Calculated properties

## Sc3Ga2AlN6 (Cm), +1.6% biaxial strain in the (100) plane, other dimensions held
DFT-PBEsol results
directionally averaged hole effective mass (harmonic mean): 0.776 m0

## SnZnTe2 (P-6m2)
rVV10 results
remark: doubtful: the gap is so narrow that the bands may be inverted
electron effective mass m*: 0.10 m0

## GeF2 (P2_12_12_1), -4.5% biaxial strain in the (100) plane, other dimensions held
rVV10 results
theoretical band-gap energy: 4.05 eV

## GeSiO2S2 (C2), +0.75% shear strain between [010] and [100]
DFT-PBEsol results
theoretical band-gap energy: 2.39 eV

## MoNiAl2 (Fm-3m)
DFT-PBEsol results
DOS near E_F (about ±0.2 eV): 0.812 states/eV per atom
mean carrier speed at the Fermi energy: 4.119 10⁵ m/s

## PaIr3 (Pm-3m)
DFT-PBEsol results
DOS near E_F (about ±0.2 eV): 0.466 states/eV per atom
mean carrier speed at the Fermi energy: 6.362 10⁵ m/s

## BaCo2As2 (I4/mmm), +3% biaxial strain in the (001) plane
DFT-PBE results
magnetic moment: 0.20 Bohr magnetons per atom

## fluorite ZrO2
HSE06@PBE results
theoretical E_g^dir: 5.599 eV
experimental value: ZrO2 (monoclinic, P21/c): smallest direct gap 5.3 eV (electron energy loss spectroscopy)

## MgHgZnS3 (P3m1)
DFT-PBEsol results
cell length a: 3.696 Å
c: 9.101 Å
ρ: 5.960 g/cm^3
mean NN distance: 2.583 Å

## InGa2AlO6 (R3)
GW (G₀W₀@PBE) results
theoretical band-gap energy: 4.47 eV

## MgZnSe2 (P3m1)
SevenNet-0 (machine-learned potential) results
elastic constant C44: 16.93 GPa

## NaBiTi2O6 (C2/m)
DFT (LDA) results
theoretical E_g^dir: 2.766 eV
experimental value: Bi0.5Na0.5TiO3 (rhombohedral perovskite, R3c): band gap 3.3 eV

## NiSi2 (Fm-3m), -1% uniaxial strain along [111]
DFT-PBE results
atomic volume: 13.4 Å3/atom
experimental value: unstrained NiSi2 (Fm-3m): volume 13.17 Å³/atom (diffraction)

## PtS2, isolated sheet, on the lattice of PtSe2
DFT-HSE06 results
theoretical E_g^dir: 2.224 eV

## NiAg (P-6m2)
EAM (force field) results
incompressibility: 126 GPa

## Zn2As3I (C2/c), -0.75% uniaxial strain along [010]
DFT-PBE results
strain energy per atom: 0.310 meV/atom
tension-positive uniaxial stress: -0.470 GPa

## CuSe (P4/nmm), -0.8% uniaxial strain along [110]
PBE+D3(BJ) results
mean lateral strain ε_lat: 0.263 %

## Sn3S5Se (Cm)
PBE+D3(BJ) results
cell length a: 13.34 Å
lattice constant b: 3.699 Å
c: 8.667 Å
ρ: 4.760 g/cm^3
mean NN distance: 2.593 Å
cell angle beta (conventional cell): 103.8 deg

## LaB5P (P4mm)
DFT-PBE results
ρ: 4.312 g/cm^3
mean NN distance: 1.889 Å
cell length a: 4.194 Å
c: 4.903 Å
average La-site bond length (24 nearest neighbors): 3.287 Å

## W4S5Se3 (P3m1), -3% biaxial strain in the (0001) plane, other dimensions held
MACE-MPA-0+D3(BJ) (machine-learned potential) results
strain energy per atom: 30.28 meV/atom
mean in-plane stress (negative in compression): -9.555 GPa

## RbLiTa2O6 (Fm-3m)
DFT-PBE results
remark: doubtful
directionally averaged hole effective mass (harmonic mean): 1.523 m0

## Rb2PdC2 (P-3m1)
PET-OMat-S+D3(BJ) (machine-learned potential) results
incompressibility: 34 GPa

## rock-salt PbSe (Fm-3m), started as Pnma
r²SCAN+rVV10 results
remark: doubtful: it includes the strain energy of another functional's geometry
ΔE relative to the B1 phase: 2.18 meV/atom

## Cu2InGaO4 (P-3m1), +2.4% uniaxial strain along [1-100], other dimensions held
DFT-PBEsol results
lowest optical phonon frequency at Γ (imaginary shown as negative): 44.79 1/cm